DFT results

According to CHGNet 0.3.0+D3(BJ) (machine-learned potential), Cs$_2$LiLuCl$_6$ [R$\bar{3}$m] (-1.2% [11$\bar{2}$0] uniaxial strain) has a V/N of 28.2 Å³ per atom.
At the PET-OMat-S (machine-learned potential) level, TaSi$_5$C$_6$ [P3m1] ((11$\bar{2}$0)-plane biaxial strain: -0.8%) shows a V/N of 11.0 Å³ per atom.
In the lab, NaTaO3 (Pnma) shows a volume of 12.54 Å³/atom (diffraction). At the DFT (PBEsol) level, orthorhombic NaTaO3 [Pnma] shows a V/N of 11.8 Å³ per atom.
According to DFT-LDA, WMoS$_4$ [P$\bar{6}$m2] has a V/N of 17.0 Å³ per atom.
According to PBE+D3(BJ), CaMgCl4 [C2/m] (-1% uniaxial strain along [010]) has a V/N of 24.7 Å³ per atom.
At the PBE+D3(BJ) level, Cd$_2$HgS$_2$Se [P3m1] ((0001)-plane biaxial strain: -0.8%) shows a V/N of 26.5 Å³ per atom.
According to DFT (PBEsol), Ni3Pt [Imm2] has a V/N of 11.8 Å³ per atom.
At the PET-OMat-S (machine-learned potential) level, ZrTa$_2$TiSi$_4$ [Pmmm] (external pressure of 4.5 GPa) shows a V/N of 15.7 Å³ per atom.